PET-MAD-S 1.6 (machine-learned potential) run on Ga3N2As (P3m1), -1% biaxial strain in the (10-10) plane finished: cell volume per atom = 14.4 A^3/atom
PET-OMat-S+D3(BJ) (machine-learned potential) run on NaCd2InSe2S2 (Fmm2) finished: cell volume per atom = 27.4 A^3/atom
DFT (PBEsol) run on monoclinic ordered Ge0.25Si0.75O2 (C2/m, no. 12) finished: cell volume per atom = 8.2 A^3/atom
PBEsol+U run on 2H-ScCuO2 (P63/mmc) finished: cell volume per atom = 12.6 A^3/atom; vs expt.: volume 12.79 Å³/atom (250 K, diffraction)
DFT (r2SCAN) run on tetragonal Ga2SiSe (I-42d, no. 122), -0.5% (100) biaxial strain finished: cell volume per atom = 23.0 A^3/atom
hybrid DFT (HSE06) run on trigonal intermetallic Pt9Al2Ga (P-3m1, no. 164) finished: cell volume per atom = 14.7 A^3/atom
r2SCAN+rVV10 run on tetragonal ordered BeSn0.5Si0.5As2 (I-4, no. 82), -0.8% (110) biaxial strain finished: cell volume per atom = 20.1 A^3/atom
hybrid DFT (HSE06) run on KZnSH (R-3m) finished: cell volume per atom = 20.0 A^3/atom
DFT (LDA) run on tetragonal Ag2CuAsTe4 (I-4, no. 82) finished: cell volume per atom = 28.6 A^3/atom
SevenNet-l3i5 (machine-learned potential) run on purple gold (AuAl2), +2.4% (001) biaxial strain finished: cell volume per atom = 18.8 A^3/atom; vs expt.: unstrained AuAl2 (Fm-3m): volume 18.00 Å³/atom (diffraction)
rVV10 run on trigonal ordered Hf0.2Zr0.8S0.6Se1.4 (P3m1, no. 156) finished: cell volume per atom = 25.1 A^3/atom
PET-OMat-S (machine-learned potential) run on Pt3Rh (Cmmm) finished: cell volume per atom = 15.2 A^3/atom
DFT (r2SCAN) run on trigonal InGa5N5Sb (P3m1, no. 156) finished: cell volume per atom = 14.9 A^3/atom
SevenNet-0 (machine-learned potential) run on tetragonal intermetallic YZnNiSn2 (I-4m2, no. 119) finished: cell volume per atom = 20.9 A^3/atom
HSEsol run on cubic intermetallic Fe2NiGa (F-43m, no. 216) finished: cell volume per atom = 11.7 A^3/atom; vs expt.: Fe2NiGa (Fm-3m): volume 12.07 Å³/atom (diffraction)
DFT (PBEsol) run on monoclinic intermetallic BaZnIn (C2/m, no. 12) finished: cell volume per atom = 27.7 A^3/atom
DFT (PBEsol) run on Ba2MnZn2Sb2O2 (I4/mmm) finished: cell volume per atom = 20.5 A^3/atom
PET-OMAD-S (machine-learned potential) run on IrAsTe (Pmn21) finished: cell volume per atom = 20.5 A^3/atom
DFT (PBEsol) run on tetragonal ordered MgS0.5Se0.5 (I-42d, no. 122) finished: cell volume per atom = 24.3 A^3/atom
PET-OMat-S (machine-learned potential) run on hexagonal InBr2I (P63/mmc, no. 194) finished: cell volume per atom = 48.6 A^3/atom
DFT (PBEsol) run on triclinic intermetallic Mn8FeCoGa2 (P-1, no. 2) (remark: doubtful) finished: cell volume per atom = 11.2 A^3/atom
DFT (PBEsol) run on SnSi3 (R3m) finished: cell volume per atom = 23.3 A^3/atom
DFT (r2SCAN) run on Mg3Lu (Fm-3m) finished: cell volume per atom = 23.6 A^3/atom
SG4 run on Pd2AlGaTe8 (P-1) finished: cell volume per atom = 24.5 A^3/atom